DFT results

(11$\bar{2}$0) rhombohedral Ti$_{4}$Co$_{3}$Pd surface in R$\bar{3}$m, t$_{film}$ = 8.5 Å by DFT (r2SCAN) (remark: doubtful) → near-Fermi-level density of states (DOS, window half-width ≈ 0.2 eV) 0.832 states/eV per atom, near-E$_{F}$ spin polarization 5.82 %, largest on-site spin moment 1.538 Bohr magnetons
trigonal AgCuF$_{6}$ in P312, v$_{F}$ (q = 0) center, 24-atom cell, μ$_{i}$ = μ$_{i}$(pure element) by hybrid DFT (HSE06) (remark: doubtful: it includes the strain energy of another functional's geometry) → E$_{f}$ 1.13 eV
In2TiF6 in C2/m by DFT (r2SCAN) (remark: doubtful: it relaxed to a cell whose proportions differ from the given one's by over 8%; without LO-TO splitting) → top zone-centre optical mode 595 cm⁻¹
stetindite (cerium(IV) silicate) by hybrid DFT (HSE06) → lattice parameter a 6.961 Å, unit cell dimension c 6.194 Å, density ρ 5.139 g/cm³, mean NN distance 1.741 Å, shortest interatomic distance d$_{min}$ 1.632 Å; vs measured: a = 6.944, c = 6.199 Å (295 K, synchrotron powder XRD)
trigonal magnesium orthosilicate (Mg$_{2}$SiO$_{4}$) in P$\bar{3}$m1, Ir$_{Mg}$ center (site 1 of 2), site fraction 1/12 by DFT (LDA) → calculated largest eigenvalue gap in the neighborhood of the Fermi level 2.320 eV, calculated energy gap between occupied and unoccupied states 0.000 eV; vs measured: undoped Mg2SiO4 (forsterite, Pnma): optical gap = 7.5 eV (single crystal, onset of absorption, possibly excitonic, band gap may be higher, optical transmission)
tetragonal Ba$_{4}$SbSe$_{2}$Br in I4/mmm by hybrid DFT (HSE06) → calculated largest eigenvalue gap in the neighborhood of the Fermi level 1.033 eV, calculated energy gap between occupied and unoccupied states 1.033 eV
hexagonal neptunium diboride (NpB$_{2}$) in P6/mmm, v$_{B}$ (q = 0) center, cell size N$_{atoms}$ = 24 by DFT-PBEsol → near-Fermi-level density of states (DOS, window half-width ≈ 0.4 eV) 1.127 states/eV per atom, total spin magnetic moment of the cell 0.001 Bohr magnetons, largest on-site spin moment 1.629 Bohr magnetons
monoclinic TiPtS$_{2}$Se$_{2}$ in Pm, Se$_{Pt}$ (q = 0) center, cell size N$_{atoms}$ = 24 by DFT (LDA) → calculated largest eigenvalue gap in the neighborhood of the Fermi level 0.495 eV, calculated energy gap between occupied and unoccupied states 0.495 eV